Calculated properties

ZrSnSe4, sheet by PBE+SOC => density of states within about 0.2 eV of the Fermi level 0.197 states/eV per atom
Ta3NbCo8 in R3m by PET-OMat-S (machine-learned potential) => bulk modulus 212 GPa
InB6P2Sb5 in R3m by revTPSS => density of states within about 0.4 eV of the Fermi level 0.163 states/eV per atom
VSiC2 in P3m1 by DFT-PBE => elastic constant C33 364.9 GPa, elastic constant C44 64.32 GPa, Poisson's ratio (Hill average) 0.301, longitudinal speed of sound in a polycrystal 9.245 km/s, transverse speed of sound in a polycrystal 4.935 km/s, elastic Debye temperature 737.3 K
Ba2ZrSnO6 in P4/mmm, no. 123, ε_[001] = +1.5%, uniaxial by HSE06@PBE => calculated smallest direct gap 4.179 eV [experiment: unstrained BaZr0.5Sn0.5O3 (alloy, Pm-3m): band gap 4.2 eV (UV-vis diffuse reflectance at room temperature)]
NaLaZr2O6 in I-42m, no. 121 by DFT-PBE => hole mass (harmonic mean over directions) 1.270 m_e
VSnSe4 in P3m1, no. 156, under biaxial strain of -1% in the (0001) plane by PBE+D3(BJ) => volume 22.4 Å³/atom
WTeSe, freestanding sheet by DFT (LDA) => ionization potential 5.13 eV
GaPb in C2/m, no. 12 by DFT-PBEsol => calculated band gap 0.00 eV
fcc Au by DFT (LDA) => elastic constant C44 36.95 GPa, Poisson's ratio (Hill average) 0.439, longitudinal speed of sound in a polycrystal 3.396 km/s, transverse speed of sound in a polycrystal 1.124 km/s, elastic Debye temperature 149.1 K [experiment: C44 42 GPa (fcc), Poisson's ratio 0.42 (hard drawn), longitudinal speed of sound 3.2 km/s, transverse speed of sound 1.2 km/s (approximate), Debye temperature 162 K (0 K, from elastic constants)]
BN in P-6m2, no. 187, +1.6% (0001) biaxial strain, out-of-plane dimension fixed by rev-vdW-DF2 => mean distance to the nearest neighbour 1.473 Å, shortest distance from N to its first shell of neighbours 1.473 Å, longest distance from N to its first shell of neighbours 1.473 Å
ScGaAl2N4 in P-42m, +0.75% shear strain between [001] and [100] by DFT (LDA) => energy relative to the unstrained cell 0.224 meV/atom, shear stress 0.840 GPa
BaSr2Ge3O9 in P4/mmm, no. 123 by rigid-ion Morse (force field) => lowest optical phonon at the zone centre (negative if imaginary) 112.5 cm⁻¹
ordered Al0.5In0.5 in P4/mmm, no. 123 by DFT (LDA) => lowest optical phonon at the zone centre (negative if imaginary) 100.9 cm⁻¹
Au2BiScO4 in P-3m1, no. 164, under biaxial strain of -0.75% in the (0001) plane by DFT-r2SCAN => volume 15.8 Å³/atom
Sc4GeAlC2 in P-6m2, -3% uniaxial strain along [0001] by DFT-r2SCAN => density of states within about 0.2 eV of the Fermi level 0.357 states/eV per atom
Ti3NbO8 in P2/m, no. 10, under biaxial strain of -1.5% in the (100) plane by DFT-PBE (remark: doubtful) => density of states within about 0.4 eV of the Fermi level 0.309 states/eV per atom
Mg2CdPAs in P3m1, no. 156, under biaxial strain of -1.2% in the (0001) plane by SevenNet-l3i5 (machine-learned potential) (remark: without LO-TO splitting) => highest zone-center phonon 302 cm-1
Ru2VN3 in P-6 by optB88-vdW => density of states within about 0.2 eV of the Fermi level 0.885 states/eV per atom
Pt2Cu3Al3 in P-6m2, no. 187 by DFT-PBEsol (remark: doubtful: it includes the strain energy of another functional's geometry) => formation energy -0.44 eV/atom
YLuScAlO6 in R3, no. 146 by DFT-r2SCAN => volume 12.0 Å³/atom
BaSnZr2O6 in Pmm2, no. 25, under biaxial strain of +1% in the (001) plane by DFT (LDA) => calculated band gap 2.64 eV
Zr5Al2C3 in R-3m, no. 166 by r2SCAN+D3(BJ) => density of states within about 0.2 eV of the Fermi level 0.266 states/eV per atom
Hf2Zr2N3 in R3m, no. 160 by AM05 => calculated band gap 0.00 eV
Cd5S2SeTe2 in R3m, no. 160, under biaxial strain of -2% in the (0001) plane by DFT-PBEsol => strain normal to the (0001) plane 1.835 %
VTa2NbS8 in Pmmm, no. 47 by DFT-PBEsol => density 5.526 g/cm³, mean distance to the nearest neighbour 2.378 Å, lattice constant a 3.279 Å, lattice constant b 8.331 Å, lattice constant c 8.384 Å, mean distance from the S site to its 3 nearest neighbours 2.404 Å
WS3 in P6/mmm, no. 191 by DFT-PBE => volume 27.9 Å³/atom
PdSiC in F-43m, no. 216 by DFT-PBEsol => density 6.211 g/cm³, mean distance to the nearest neighbour 2.334 Å, lattice constant a 5.391 Å, mean distance from the Pd site to its 8 nearest neighbours 2.334 Å
LaAu in Cmcm, no. 63, under 2 GPa by DFT-PBEsol => lattice constant a 3.892 Å, lattice constant b 11.27 Å, lattice constant c 4.721 Å, density 10.77 g/cm³, mean distance to the nearest neighbour 3.082 Å, shortest distance from Au to its first shell of neighbours 3.050 Å [experiment: LaAu (Cmcm): a = 3.95, b = 11.2, c = 4.78 Å (on the paper's own axes)]
TaNbC2 in P4/mmm, +2% biaxial strain in the (110) plane by DFT-PBEsol => lattice constant a 3.168 Å, lattice constant c 4.523 Å, density 10.90 g/cm³, mean distance to the nearest neighbour 2.209 Å, shortest distance from C to its first shell of neighbours 2.209 Å, longest distance from C to its first shell of neighbours 2.270 Å
SnP in P-6m2 by PBE+D3(BJ) => formation energy 0.12 eV/atom
Zr2As3PS12 in Pm, no. 6, [001], [010] shear strain component = +0.75% by r2SCAN+D3(BJ) => energy relative to the unstrained cell 0.044 meV/atom, shear stress 0.071 GPa